DFT results

Compound  Space group  Case  Method  Remark  Result  lab value
VRh₃As₄  #6  -  DFT (PBEsol)  without LO-TO splitting  ω_max(Γ) 325 cm-1  -
PbCs₂Cl₅Br  #107  -  DFT (PBEsol)  -  effective mass of electrons 0.40 m_0  -
VMo3Se7Te  P3m1  -  r²SCAN+D3(BJ)  -  net magnetic moment μ 0.1 Bohr magnetons per atom  -
HfMnAuRh  F-43m  -  PET-OMat-S (machine-learned potential)  -  average volume per atom 17 Å^3/atom  -
Pd₂BaAs₂  #12  at a pressure of 3 GPa  WC  -  average volume per atom 20 Å^3/atom  -
FeAc₂NaO₆  #225  -  HSE06 hybrid DFT  not the ground state  computed bandgap energy 2.7 eV  -
CoAl  P213  -  PET-OMat-S (machine-learned potential)  -  average volume per atom 12 Å^3/atom  -
FeWB₂  #62  +2% axial strain in the [001] direction  r2SCAN meta-GGA  -  electronic density of states near the Fermi level (within about 0.4 eV) 0.457 states/eV per atom; energy relative to the unstrained structure 3.466 meV atom⁻¹; tension-positive uniaxial stress 5.769 GPa  -
NbRuCoAl  F-43m  -  MS-PBEl  -  electronic density of states near the Fermi level (within about 0.2 eV) 0.364 states/eV per atom; mean Fermi speed 3.635 10⁵ m/s; spin polarization around the Fermi energy 97.73 %; maximum atom-resolved spin moment 1.183 μB  -
Ag4S3  I41/amd  -  DFT-LDA  -  electronic density of states near the Fermi level (within about 0.4 eV) 0.390 states/eV per atom  -
InCuTe₂  #122  -  HSE06 hybrid DFT  -  computed Eg (direct) 1.030 eV  band gap 0.95 eV
SnCuPd₂  #123  -  DFT-LDA  -  average volume per atom 15 Å^3/atom  -
La₆P₂SbAs₃  #8  lattice fixed to that of Y₆P₂SbAs₃  r2SCAN meta-GGA  -  mean nearest-neighbour distance 2.894 Å; average distance from the La site to its 6 nearest neighbors 2.922 Å  -
VInCsCl₆  #149  AFM ↑↓↑↓  LDA+U  -  maximum atom-resolved spin moment 2.376 μB; energy with respect to the calculation started from parallel spins 0.007 meV per V atom  -
Ga₃BAs₄  #156  -  SCAN  doubtful: it includes the strain energy of another functional's geometry  heat of formation -0.1 eV/atom  -
Al₃In₄N₂P₅  #160  -  PET-OMat-S (machine-learned potential)  -  elastic stiffness coefficient c11 78.98 GPa; elastic stiffness coefficient c12 89.84 GPa; elastic stiffness coefficient c13 45.65 GPa; elastic stiffness coefficient c33 167.3 GPa; elastic stiffness coefficient c44 29.63 GPa  -
Zn₄CdSe₃Te₂  #8  -0.8% equibiaxial strain in (001)  Stillinger-Weber (force field)  -  average volume per atom 26 Å^3/atom  -
PbLa₂I₂  #166  -1% equibiaxial strain in (001)  rev-vdW-DF2  -  energy relative to the unstrained structure 1.345 meV atom⁻¹; mean in-plane stress σ∥ (positive = tensile) -0.532 GPa  -
Ni4In3Sn3Sb2  R3m  -  MACE-MPA-0 (machine-learned potential)  -  heat of formation -0.2 eV/atom  -
GeH3BCl5PSi  P21/m  at 1 GPa  rVV10  doubtful  hole conductivity effective mass (directional harmonic mean) 1.608 m_0  -
NbTaN  #8  +1.5% equibiaxial strain in (001)  r2SCAN meta-GGA  -  maximum first-shell Ta–neighbour separation r_max 2.173 Å; lattice strain perpendicular to the (001) planes -1.192 %  -
GaAgTeS  #24  lattice fixed to that of AgInTeS  r2SCAN meta-GGA  -  computed Eg (direct) 0.642 eV  -
Zn₂Cd₃S₂Te₃  #44  -  BEEF-vdW  -  average volume per atom 30 Å^3/atom  -
NiLuLiGe  #216  -  DFT (PBEsol)  -  average volume per atom 14 Å^3/atom  -
Pt₇Cr  #139  -3% axial strain in the [001] direction  r2SCAN meta-GGA  -  unit cell dimension a 3.966 Å; c-axis length 15.25 Å; mass per unit volume 19.63 g/cc; mean nearest-neighbour distance 2.723 Å; shortest Cr–neighbor distance in the first coordination shell 2.708 Å; maximum first-shell Cr–neighbour separation r_max 2.804 Å  -
CoCaF₅  #12  under biaxial strain of -3% in the (001) plane, other dimensions fixed  PBEsol+DMFT  -  largest paramagnetic-state d-shell local moment at long times 3.792 μB; largest instantaneous d-shell magnetic moment 3.816 μB  -
SnS₂  -  free-standing 2D crystal, +2.4% equibiaxial in-plane strain  DFT-LDA  -  computed bandgap energy 1.5 eV  -
VSi3C4  R3m  -  r2SCAN meta-GGA  -  mass per unit volume 3.565 g/cc; mean nearest-neighbour distance 1.894 Å; unit cell dimension a 3.090 Å; c-axis length 30.97 Å; average distance from the V site to its 4 nearest neighbors 1.965 Å  -
Cs₃H₂F  #139  -  DFT (PBEsol)  -  incompressibility 14 GPa  -
PbGe₃Te₄  #6  -  HSE06 hybrid DFT  -  mass per unit volume 6.439 g/cc; mean nearest-neighbour distance 2.844 Å; unit cell dimension a 4.514 Å; lattice constant b 4.262 Å; c-axis length 12.56 Å; cell angle beta (conventional cell) 92.98 deg  -
Ni₂Co₂Hf₃Si₅  #25  at a pressure of 12 GPa  WC  -  computed bandgap energy 0.0 eV  -
AgCuMgI₄  #39  -  GFN1-xTB (tight binding)  -  average volume per atom 35 Å^3/atom  -